DFT results

With PBEsol, we obtain for lithium nitrate [R-3c, rhombohedral] (remark: without LO-TO splitting) a maximum zone-center phonon frequency (no LO-TO splitting) of 1410 cm^-1. In experiments on it, the highest zone-centre phonon is 1385 cm⁻¹ (single crystal, polarized Raman spectroscopy).
Calculations on scandium aluminate [R32, rhombohedral] with LDA (remark: without LO-TO splitting) yield a maximum zone-center phonon frequency (no LO-TO splitting) of 692 cm^-1.